Calculations on ordered InTe₀.₅Se₀.₂₅S₀.₂₅ in #8 (under biaxial strain of -1.5% in the (100) plane) with PBE yield a unit-cell parameter a of 11.87 angstrom, a unit-cell edge length b of 6.871 angstrom, a cell parameter along the c axis of 8.226 angstrom, a theoretical density of 5.597 g cm⁻³, a mean nearest-neighbour (NN) spacing of 2.802 angstrom and a min. Se–1NN distance of 2.656 angstrom.
With PBE, we obtain for VNbCN in R3m (on the lattice of TaNbCN) a density of electronic states g(E) within roughly 0.2 eV on either side of the Fermi level of 0.482 states/eV per atom and a mean Fermi velocity ⟨v_F⟩ of 4.044 10⁵ m/s.
Calculations on ordered Cd₀.₇₅Hg₀.₂₅O in #123 (lattice fixed to that of MnCd₃O₄) with PBE yield a mean nearest-neighbour (NN) spacing of 2.353 angstrom and a mean bond length between the Hg site and its 6 nearest neighbours of 2.358 angstrom.
With LDA, we obtain for ZrO2 in P42/nmc (remark: doubtful: it includes the strain energy of another functional's geometry) a formation energy of -3.8 eV atom⁻¹. As measured, ZrO2 (α, P21/c) has a formation enthalpy of -1097.5 kJ/mol, or -3.7915 eV/atom (298 K).
With PBE, we obtain for beta-Ge₃N₄ in #176 a theoretical density of 5.108 g cm⁻³, a mean nearest-neighbour (NN) spacing of 1.853 angstrom, a unit-cell parameter a of 8.127 angstrom, a cell parameter along the c axis of 3.113 angstrom and a shortest interatomic distance involving Ge of 1.852 angstrom. Experiment gives it a = 8.032 Å (powder diffraction). Experiment gives Ge3N4 (rhombohedral, R-3) a density of 5.25 g/cm³ (pycnometry).
With PBE, we obtain for LaLuO₃ in #167 an average volume per atom of 15 Å^3/atom.
Calculations on Hg₂Zn₅S₆Se in #160 (under biaxial strain of -0.75% in the (0001) plane) with PBE yield a strain component in the direction normal to (0001) of 0.494 %.
Calculations on GaAlNSb in #25 with PBEsol yield an average volume per atom of 18 Å^3/atom.
With PBEsol, we obtain for LuTa₃O₉ in #11 (under biaxial strain of -1.5% in the (100) plane) a theoretical E_g (direct) of 3.598 eV.
With PBE, we obtain for Ta3Mo3ZnGe in R3 (+2.4% uniaxial strain along [0001], other dimensions held) a mean nearest-neighbour (NN) spacing of 2.603 angstrom, a min. Mo–1NN distance of 2.528 angstrom and a longest Mo–X distance (X = first-shell neighbor) of 3.164 angstrom.
Calculations on ordered MgSn₀.₅Si₀.₅N₂ in #40 with LDA yield a directional harmonic mean hole mass ⟨1/m_h*⟩⁻¹ of 1.122 m0 and a ΔE vs. I4̄ order of 71.44 meV/atom.
Calculations on ScFe₃Mn₃Sn₆ in #183 ((0001) plane strained biaxially by +1.5%, remaining dimensions unchanged) with PBE (remark: doubtful: the average over energy may be far from the value at the Fermi level itself, and can even change the other way) yield a density of electronic states g(E) within roughly 0.4 eV on either side of the Fermi level of 0.709 states/eV per atom.
With PBE, we obtain for NiAl in #166 (initial space group C2/m) a theoretical density of 5.641 g cm⁻³, a mean nearest-neighbour (NN) spacing of 2.508 angstrom, a unit-cell parameter a of 2.733 angstrom, a cell parameter along the c axis of 11.69 angstrom and a shortest interatomic distance involving Ni of 2.508 angstrom. In the lab, NiAl (Pm-3m) shows a density of 5.9 g/cm³ (298 K).
Calculations on ordered Zr₀.₂₅Hf₀.₅Ti₀.₂₅S₂ in #21 (under uniaxial strain of +3% in the [001] direction) with HSE06 yield a theoretical electronic band gap of 0.9 eV.
Calculations on In₂AlN₃ in #44 (under uniaxial strain of -3.6% in the [001] direction) with SevenNet-l3i5+D3(BJ) (machine-learned potential) (remark: without LO-TO splitting) yield a top zone-centre optical mode of 682 1/cm.
Calculations on PbSnO2 in P4/nmm with vdW-DF-C09 yield a directional harmonic mean hole mass ⟨1/m_h*⟩⁻¹ of 2.101 m0, a Voigt–Reuss–Hill shear modulus of 17.71 GPa, an E_VRH of 45.47 GPa, a second-order elastic constant C11 of 79.55 GPa and a second-order elastic constant C12 of 73.85 GPa.
Calculations on Mn3CuAu2Sn2 in Amm2 (+1% uniaxial strain along [100]) with PBE yield a density of electronic states g(E) within roughly 0.2 eV on either side of the Fermi level of 0.768 states/eV per atom, a spin polarization around the Fermi energy of -42.57 %, a largest local spin magnetic moment μ_spin of 3.407 μB, an elastic strain energy of 0.388 meV/atom and a stress along the uniaxial loading direction (positive for tension) of 0.679 GPa.
With LDA, we obtain for Cs₂PtC₂ in #164 a theoretical E_g (direct) of 1.204 eV.
With SCAN, we obtain for Ti₂TaWN₄ in #156 a theoretical electronic band gap of 0.0 eV.
With PBE, we obtain for Ga3Al2N5 in I-4m2 (+1% uniaxial strain along [001]) an average electron effective mass of 0.21 m0.
Calculations on V2SeS in C2/m with PET-MAD-S 1.6 (machine-learned potential) (remark: without LO-TO splitting) yield a top zone-centre optical mode of 407 1/cm.
Calculations on ordered Sc₀.₂₅Ga₀.₅Al₀.₂₅N in #111 with PBE (remark: without LO-TO splitting) yield a top zone-centre optical mode of 680 1/cm.
Calculations on α-quartz SiO₂ in #152 (under biaxial strain of +2.4% in the (0001) plane) with PBEsol yield an average volume per atom of 13 Å^3/atom. Experiment gives unstrained SiO2 (P3221) a volume of 12.58 Å³/atom (298 K, diffraction).
Calculations on Tl₂Pb₂CrO₆ in #139 (lattice fixed to that of Tl₂Pb₂CuO₆) with PBE+rVV10L+U yield a density of electronic states g(E) within roughly 0.4 eV on either side of the Fermi level of 0.438 states/eV per atom, a spin polarization around the Fermi energy of 31.08 % and a largest local spin magnetic moment μ_spin of 2.286 μB.
With WC, we obtain for ordered In₀.₅Ga₀.₅Te in #23 (under biaxial strain of -1% in the (100) plane) a theoretical electronic band gap of 0.0 eV.
With LDA, we obtain for TiSiO₄ in #65 (under biaxial strain of +3% in the (001) plane) a unit-cell parameter a of 6.380 angstrom, a unit-cell edge length b of 6.429 angstrom, a cell parameter along the c axis of 2.727 angstrom, a theoretical density of 4.155 g cm⁻³, a mean nearest-neighbour (NN) spacing of 1.834 angstrom and a min. Si–1NN distance of 1.792 angstrom.
Calculations on In₃B₃P₅As in #156 with PBE yield a density of electronic states g(E) within roughly 0.4 eV on either side of the Fermi level of 0.119 states/eV per atom.
With PBEsol, we obtain for pyrochlore In₂Ge₂O₇ (at p = 3 GPa) a total (electronic + ionic) dielectric constant of 19.
With RPBE+D4, we obtain for Mg₂ZnO₃ in #164 (-3.6% [0001] uniaxial strain, lateral dimensions fixed) (remark: without LO-TO splitting) a top zone-centre optical mode of 633 1/cm.
With PBE+D3(BJ), we obtain for VPtSSe3 in P3m1 (-1.5% biaxial strain in the (0001) plane) an average volume per atom of 19 Å^3/atom.
Calculations on YIn₄N₅ in #139 with PET-OMat-S (machine-learned potential) (remark: without LO-TO splitting) yield a top zone-centre optical mode of 535 1/cm.
With EAM (force field), we obtain for Co₄Ni₃Cu in #47 (at p = 6 GPa) an average volume per atom of 11 Å^3/atom.